Calculated properties

With PBEsol, we obtain for Sb$_2$FeGaO$_6$ in R3 (under biaxial strain of -2% in the (0001) plane) a maximum local spin moment of 3.908 μ_B, an E$_{strain}$ of 9.500 meV atom⁻¹ and an avg. in-plane stress (+ = tension) of -6.017 GPa.
Calculations on double perovskite MoFeBa$_2$O$_6$ with LAK yield a theoretical bandgap energy of 0.00 eV.
With PBE, we obtain for Y3CrCu5 in R-3 a lattice parameter along the a axis of 8.087 Å and a lattice constant c of 17.77 Å.
Calculations on ordered In$_{0.5}$Ga$_{0.5}$S in R3m with PBE+D3(BJ) yield a hole eff. mass (directional harmonic avg.) of 0.300 m_0, a shear modulus (VRH average) of 18.80 GPa, a VRH-averaged elastic modulus E of 47.18 GPa, a c$_{11}$ of 89.88 GPa and a c$_{12}$ of 25.70 GPa.
With LDA, we obtain for inverse spinel SnZn$_2$O$_4$ in Imma (remark: doubtful) a hole eff. mass (directional harmonic avg.) of 2.333 m_0.
With GW (G0W0 from PBE), we obtain for zinc-blende ZnO a theoretical bandgap energy of 1.67 eV. In the lab, ZnO (F-43m) shows a band gap of 3.27 eV (zinc blende).
With PBEsol, we obtain for CsNa3S2 in C2/m a volumetric mass density of 2.595 g cm⁻³, a mean distance to the closest neighbouring atom of 2.845 Å, a lattice parameter along the a axis of 16.50 Å, a b-axis lattice constant of 4.507 Å, a lattice constant c of 10.31 Å and a lattice parameter β (conventional cell) of 117.4 deg.
Calculations on Ti$_2$ZrN$_3$ in C2/m (Immm ordering) with LDA yield a volume of 10.0 A^3/atom.
Calculations on ordered La$_4$N$_2$Te$_{1.5}$Se$_{1.5}$ in Pm with PBE yield a hole eff. mass (directional harmonic avg.) of 0.829 m_0.
Calculations on ordered Mg$_{0.5}$Zn$_{0.5}$S$_{0.5}$Se$_{0.5}$ in Pmm2 (under uniaxial strain of +1% in the [001] direction) with PBE yield a conduction-band effective mass of 0.18 m_0.
Calculations on MgO in P42/mnm (-2% uniaxial strain along [001]) with SevenNet-l3i5+D3(BJ) (machine-learned potential) yield a volume of 12.4 A^3/atom. Measurements on unstrained MgO (Fm-3m) find a volume of 9.35 Å³/atom (300 K, diffraction).
With PBEsol, we obtain for SnInAg$_6$ in P4/mmm an E$_f$ of -0.03 eV atom⁻¹.
With PBE, we obtain for ordered LiTa$_{0.5}$Nb$_{0.5}$S$_3$ in Pmc2$_1$ a volume of 21.0 A^3/atom.
Calculations on an atomically thin sheet of Bi with rev-vdW-DF2 yield an in-plane ⟨Y$_{2D}$⟩ of 24.18 N/m.
Calculations on cubic TiPbO$_3$ with HSEsol yield a theoretical bandgap energy of 2.73 eV.
With PBEsol, we obtain for Zr$_3$GeO$_8$ in I$\bar{4}$2m (under biaxial strain of +0.8% in the (001) plane) an out-of-plane strain normal to (001) of -0.534 %.